Calculated properties

Within r2SCAN, Mn2Ta Laves phase is found to have a negative of the reaction energy for N2 uptake of 5.35 eV per molecule and a gravimetric N2 uptake in the first step of 1.6 %.
As4Ga4HgSe (R3m) was studied in r2SCAN+rVV10, where its formation energy equals -0.40 eV atom⁻¹.
Within PBEsol, MoCrAl2B2 (Amm2) is found to have a bulk modulus of 209 GPa.
LaCuO3 (Pm-3m) was studied in r2SCAN+U, where its formation energy equals -2.25 eV atom⁻¹.
potassium tritelluride (Pnma) was studied in r2SCAN+rVV10, where its net magnetization equals 0.00 μB/atom.
Within r2SCAN, the (11-22) surface plane of AlB2-type manganese diboride is found to have a surface energy of 1.90 J m-2.
The (101) surface plane of Fe3Rh (P4/mmm) was studied in r2SCAN, where its work function equals 4.23 eV.
Within vdW-DF-cx, AlGeTe (R-3m) is found to have a formation energy of -0.25 eV atom⁻¹.
Within r2SCAN+U, Fe5O16P4 (P-1) is found to have a formation energy of -2.17 eV atom⁻¹.
CuInMg2Se4 (I-42m) was studied in HSE06, where its calculated lowest direct bandgap equals 1.87 eV and its calculated fundamental gap including spin–orbit effects equals 1.79 eV.
Within r2SCAN, Fe7Ga (I4/mmm) is found to have a formation energy of -0.06 eV atom⁻¹.
Ba6N6ORe2 (R-3) was studied in r2SCAN, where its formation energy equals -1.15 eV atom⁻¹.
calcium azide (Fddd) was studied in r2SCAN, where its bulk modulus equals 52 GPa. Measurements on it find a bulk modulus of 31 GPa.
Within derived from diffusion Monte Carlo on cohesion (with LDA's fixed nodes) and from the RPA on formation and cohesion (on r2SCAN's orbitals), berlinite (aluminum phosphate) is found to have a cohesive-energy deficit in the random-phase approximation (RPA) of 0.30 eV atom⁻¹.
The (101) surface plane of β-bismuth oxide was studied in r2SCAN+rVV10, where its IP equals 4.98 eV.
Within HSE06, Cd5Se4Te (I-4) is found to have a calculated band gap E_g of 1.45 eV. When CdSe0.8Te0.2 (alloy, P63mc) is measured, the band gap is 1.56 eV (film, optical absorption).
BaLu2Te4 (Pnma) was studied in HSE06, where its calculated band gap E_g equals 1.40 eV.
Within self-consistent phonons (a learned potential corrected by r2SCAN, on DFT's structure as the potential relaxed it when warm), H6NaSrY (P3) (temperature: 600) is found to have a static frequency of the softest supercell mode at 600 K from SCPH with an r2SCAN-corrected MLIP of 16 cm-1, a lowest cell-doubling ω_static (SCPH, 600 K, r2SCAN-corrected MLP) of 22 cm-1, a static frequency of the lowest-lying zone-centre optic mode at 600 K by SCPH with an interatomic potential corrected to the r2SCAN level of 16 cm-1, a static frequency of the lowest zone-center optical phonon, if polar, at 600 K (SCPH, r2SCAN-corrected potential) of 16 cm-1, a σ^A (600 K, SCPH, r²SCAN-corrected MLIP, incl. zero-point motion) of 0.41 and a SCPH lattice vibrational free energy at 600 K (r2SCAN-corrected machine-learned force field) of 36.3 meV/atom.
Within AFQMC on the volume (with the RPA's size correction), ZnBeSn2N4 (I-4) is found to have a bulk modulus from auxiliary-field quantum Monte Carlo of 161 GPa, an AFQMC equilibrium volume of 12.17 Å³/atom and a ΔV/V (AFQMC − DFT) of -0.1 %.
The (103) surface plane of stannite-type Cu2SiTe4Zn was studied in r2SCAN+rVV10, where its surface energy equals 0.58 J m-2.
Within r2SCAN+rVV10, hexagonal GST is found to have a volume per atom of 30.2 Å³/atom.
Within r2SCAN+U, O9V3Zr (C2) is found to have a volume per atom of 13.6 Å³/atom.
The (10-14) surface plane of Fe6Ga (R-3m) was studied in r2SCAN, where its surface energy equals 2.32 J m-2.
CoGaY (Pnma) was studied in r2SCAN, where its mass per unit volume equals 6.62 g cm⁻³, its signed distance to the hull of all other phases (positive above) equals 52 meV/atom, its atomisation energy per atom equals 4.35 eV atom⁻¹ and its density of states at the Fermi level equals 0.59 per eV per atom.
The (01-13) surface of Ca3HgBi2 (P-3m1) was studied in r2SCAN, where its surface energy equals 0.53 J m-2.
MgNa4Se6Si2 (C2) was studied in diffusion Monte Carlo on cohesion (with LDA's fixed nodes, against r2SCAN), where its DMC correction to E_coh equals 0.04 eV atom⁻¹.
Al2Au7Mg (I4/mmm) was studied in r2SCAN, where its net magnetization equals 0.00 μB/atom.
The (331) surface plane of F6InNaTl2 (Fm-3m) was studied in r2SCAN, where its surface energy equals 0.40 J m-2.
LuMoO4 (C2/c) was studied in the RPA on the spins' coupling (on r2SCAN+U's orbitals), where its RPA ferromagnetic stabilization energy equals -4 meV per magnetic atom.
Within the RPA on a second structure type (on r2SCAN's orbitals), half-Heusler PdSbSc (F-43m) is found to have a relative energy of the PbFCl-type phase in the random-phase approximation of 124 meV/atom and an unsigned energy difference vs. the PbFCl-type structure (RPA) of 124 meV/atom.
Within r2SCAN+DMFT at 600 K with a fixed double counting, paramagnetic, Fe13Si2 (P-1) is found to have a gap in the paramagnetic DMFT spectral function of 0.0 eV, a highest DMFT-calculated instantaneous local moment along the quantization axis of 2.46 μ_B and a maximum single-axis long-lived local moment of the paramagnetic phase from DMFT of 2.07 μ_B.
Within r2SCAN+rVV10, the (120) surface plane of wurtz-stannite CdCu2S4Si is found to have a surface energy of 0.46 J m-2.